Calculated properties

Experiment gives unstrained Nb (Im-3m) a density of 8.58 g/cm³ (298 K, from structural data). DFT (PBEsol) predicts that niobium (space group No. 70) (+0.75% biaxial strain parallel to (010)) has an a of 2.753 Å, a unit cell dimension b of 5.287 Å, a unit-cell parameter c of 9.855 Å, a ρ_calc of 8.602 g/cc, a nearest-neighbor distance averaged over all atoms of 2.753 Å and a minimum first-shell coordination distance d_min of Nb of 2.753 Å. As measured, unstrained Eu2 O2 Se1 (P-3m1) has a = 3.902 Å (single crystal, 100 K, single-crystal X-ray diffraction). DFT (PBEsol) predicts that Eu2 O2 Se1 (space group No. 164) ([11-20] axis strained uniaxially by -2%) has an a of 3.874 Å, a unit-cell parameter c of 6.970 Å, a ρ_calc of 7.721 g/cc, a nearest-neighbor distance averaged over all atoms of 2.429 Å, a minimum first-shell coordination distance d_min of Eu of 2.285 Å and a first-shell Eu bond distance (max.) of 2.332 Å. r2SCAN meta-GGA gives C1 Cu1 Nb2 S2 (space group No. 156) (pressurized to 7.5 GPa) an a of 3.308 Å, a unit-cell parameter c of 8.914 Å, a ρ_calc of 6.396 g/cc, a nearest-neighbor distance averaged over all atoms of 2.196 Å, a minimum first-shell coordination distance d_min of C of 2.203 Å and a first-shell C bond distance (max.) of 2.222 Å. r2SCAN meta-GGA gives Al2 Se2 Sr1 Te2 (space group No. 30) an a of 6.443 Å, a unit cell dimension b of 8.195 Å, a unit-cell parameter c of 8.102 Å, a ρ_calc of 4.307 g/cc and a nearest-neighbor distance averaged over all atoms of 2.601 Å. r2SCAN meta-GGA predicts that Pb3 Se2 Sn3 Te4 (space group No. 12) (+3% biaxial strain parallel to (010)) has an a of 20.20 Å, a unit cell dimension b of 4.404 Å, a unit-cell parameter c of 9.280 Å, a ρ_calc of 6.822 g/cc, a nearest-neighbor distance averaged over all atoms of 3.057 Å and a minimum first-shell coordination distance d_min of Se of 2.876 Å. Measurements on GeS2 (Fdd2) find a = 11.66, b = 22.34, c = 6.86 Å (diffraction, on the paper's own axes). Measurements on unstrained GeS2 (orthorhombic, Fdd2) find a density of 3.01 g/cm³ (298 K). DFT (PBEsol) predicts that GeS2 (space group Fdd2) (-1.6% uniaxial strain along [010]) has an a of 11.03 Å, a unit cell dimension b of 22.19 Å, a unit-cell parameter c of 7.983 Å, a ρ_calc of 2.788 g/cc, a nearest-neighbor distance averaged over all atoms of 2.226 Å and a minimum first-shell coordination distance d_min of S of 2.223 Å. HSE06 hybrid DFT predicts that scandium niobate (space group No. 30) has an a of 5.097 Å, a unit cell dimension b of 4.797 Å, a unit-cell parameter c of 5.696 Å, a ρ_calc of 4.813 g/cc and a nearest-neighbor distance averaged over all atoms of 1.929 Å. r2SCAN meta-GGA gives MgCd2Hg2Te5 (space group R3m) (-1% biaxial strain in the (0001) plane) an a of 4.589 Å, a unit-cell parameter c of 56.98 Å, a ρ_calc of 6.176 g/cc, a nearest-neighbor distance averaged over all atoms of 2.818 Å, a minimum first-shell coordination distance d_min of Te of 2.792 Å and a first-shell Te bond distance (max.) of 2.847 Å. r2SCAN meta-GGA gives Cu1 Ru4 Ta3 (space group No. 47) ([001] axis strained uniaxially by +3%) an a of 3.185 Å, a unit cell dimension b of 4.293 Å, a unit-cell parameter c of 8.891 Å, a ρ_calc of 13.80 g/cc, a nearest-neighbor distance averaged over all atoms of 2.637 Å and a minimum first-shell coordination distance d_min of Cu of 2.673 Å. Experiment gives Li1 Mg1 Pt1 Sn1 (F-43m) a = 6.368 Å (powder X-ray diffraction). DFT (PBEsol) predicts that Li1 Mg1 Pt1 Sn1 (space group No. 216) has an a of 6.415 Å, a ρ_calc of 8.683 g/cc and a nearest-neighbor distance averaged over all atoms of 2.778 Å. r2SCAN meta-GGA predicts that Ag2 Cd1 Te4 V1 (space group No. 121) ([001] axis strained uniaxially by -1.5%) has an a of 6.381 Å, a unit-cell parameter c of 12.50 Å, a ρ_calc of 5.806 g/cc, a nearest-neighbor distance averaged over all atoms of 2.667 Å, a minimum first-shell coordination distance d_min of V of 2.586 Å and a first-shell V bond distance (max.) of 2.586 Å. r2SCAN+rVV10 predicts that Ge3 O6 Sn1 (space group No. 146) (pressurized to 0.5 GPa) has an a of 5.027 Å, a unit-cell parameter c of 19.16 Å, a ρ_calc of 5.137 g/cc, a nearest-neighbor distance averaged over all atoms of 1.931 Å, a minimum first-shell coordination distance d_min of Ge of 1.902 Å and a first-shell Ge bond distance (max.) of 1.975 Å.